Task: estimate the HSE06 result for a (001)-oriented monoclinic AgBS2 surface (C2/c) (11.6 Å film).
Answer: theoretical minimum vertical band gap 3.338 eV

Task: estimate the HISS result for triclinic InCsBr3 (P-1).
Answer: theoretical minimum vertical band gap 4.127 eV

Q: What does HSE06 give for a (11-20)-oriented hexagonal NiY2As2 surface (P63/mmc) (6.1 Å film)?
A: The theoretical minimum vertical band gap is 0.525 eV.

Q: What does HSE06 give for a (100)-oriented tetragonal ordered Ga0.2Al0.8As surface (I-4m2) (4.0 Å film)?
A: The theoretical minimum vertical band gap is 2.726 eV.

Q: What does HISS give for the (11-20) surface of RbK5P2 (P3m1) (11.3 Å film)?
A: The theoretical minimum vertical band gap is 0.572 eV.

Task: estimate the HSE06 result for a (11-20)-oriented trigonal NaRbTeBr6 surface (P312) (14.7 Å film).
Answer: theoretical minimum vertical band gap 2.179 eV

Task: estimate the rVV10 result for a 2D form of hexagonal ZnSnSeTe (P63mc) (1 layer).
Answer: theoretical minimum vertical band gap 1.504 eV

Task: estimate the r2SCAN+D3(BJ)-ATM result for a sheet of ZrSn4S10 (C2/m) (2 layers).
Answer: theoretical minimum vertical band gap 1.657 eV

Task: estimate the HSEsol result for a 2D form of trigonal InSbSSe2 (P3m1) (2 layers).
Answer: theoretical minimum vertical band gap 1.043 eV and directional harmonic mean hole mass ⟨1/mh*⟩⁻¹ 0.423 mₑ

Q: What does r2SCAN+D3(BJ) give for a (100)-oriented monoclinic ordered Ga0.6Al0.4P surface (C2) (17.2 Å film)?
A: The theoretical minimum vertical band gap is 1.618 eV.

Task: estimate the HSEsol+SOC result for a (11-20)-oriented rhombohedral ordered In0.5Al0.5P0.5Sb0.5 surface (R3m) (8.4 Å film).
Answer: theoretical minimum vertical band gap 1.659 eV

Q: What does HSE06 give for tetragonal SnCdK2S4 (I-4)?
A: The theoretical minimum vertical band gap is 2.983 eV and the directional harmonic mean hole mass ⟨1/mh*⟩⁻¹ is 0.941 mₑ.

Task: estimate the HSE06+D3 result for trigonal Zr2HfS6 (P-31m).
Answer: theoretical minimum vertical band gap 2.492 eV

Q: What does HSE06 give for orthorhombic MoYN3 (Ama2)?
A: The theoretical minimum vertical band gap is 2.342 eV.

Task: estimate the HSE06 result for tetragonal GaCd2AgO4 (I-42m) (remark: doubtful).
Answer: theoretical minimum vertical band gap 1.256 eV

Q: What does HSE06 give for CdHg2SeTe2 (Cmc21)?
A: The theoretical minimum vertical band gap is 0.455 eV.

Task: estimate the HISS result for rhombohedral CoCuS2 (R-3m).
Answer: theoretical minimum vertical band gap 3.023 eV and directional harmonic mean hole mass ⟨1/mh*⟩⁻¹ 0.531 mₑ

Q: What does HISS give for Ga2AlB2As5 (Cm)?
A: The theoretical minimum vertical band gap is 1.379 eV.

Q: What does TM give for a sheet of Sn3TeSe8 (R-3m) (2 layers)?
A: The theoretical minimum vertical band gap is 0.943 eV.

Q: What does rVV10 give for a sheet of Cu2CrS4 (I-42m) (1 layer)?
A: The theoretical minimum vertical band gap is 0.696 eV.

Q: What does HSE06 give for a (010)-oriented orthorhombic ZnMg2O3 surface (Cmmm) (12.7 Å film)?
A: The theoretical minimum vertical band gap is 4.553 eV.

Q: What does TM give for a (010)-oriented monoclinic TaBiO4 surface (Cm) (7.9 Å film)?
A: The theoretical minimum vertical band gap is 3.288 eV.
In the lab, bulk TaBiO4 (P-1) shows a band gap of 3.06 eV (powder, UV-vis diffuse reflectance).

Q: What does HSE06 give for the (100) surface of Cd2Zn3SSe4 (C2) (9.1 Å film)?
A: The theoretical minimum vertical band gap is 1.974 eV.

Q: What does r2SCAN+rVV10 give for CuInSTe (Cc)?
A: The theoretical minimum vertical band gap is 0.474 eV.

Q: What does MS0 give for the (11-20) surface of B5P2AsSb2 (R3m) (6.9 Å film)?
A: The theoretical minimum vertical band gap is 1.003 eV.

Task: estimate the HSE06 result for the (100) surface of Hg2ZnSTe2 (I-4m2) (6.5 Å film).
Answer: theoretical minimum vertical band gap 1.453 eV

Task: estimate the sX-LDA result for a (010)-oriented monoclinic ordered Mg0.5Cd0.5S0.75Se0.25 surface (Cm) (10.3 Å film).
Answer: theoretical minimum vertical band gap 2.771 eV

Task: estimate the HSE06 result for a (11-20)-oriented trigonal PtKO6I surface (P312) (10.4 Å film).
Answer: theoretical minimum vertical band gap 2.264 eV

Task: estimate the MS-PBEl result for a (311)-oriented cubic Ag3Te surface (Pm-3m) (7.7 Å film).
Answer: theoretical minimum vertical band gap 0.368 eV

Task: estimate the HSE06 result for a (110)-oriented slab of PdBaS2 (about 11 Å thick).
Answer: theoretical minimum vertical band gap 1.536 eV

Task: estimate the HSEsol+SOC result for a 2D form of orthorhombic ThCaBr6 (Pmma) (2 layers) (remark: doubtful: the cell may not be fully relaxed).
Answer: theoretical minimum vertical band gap 3.147 eV

Q: What does HSEsol+SOC give for trigonal Ta2SrO6 (P-31m)?
A: The theoretical minimum vertical band gap is 6.013 eV.
As measured, Ta2SrO6 (orthorhombic, Pnma) has a band gap of 4.4 eV.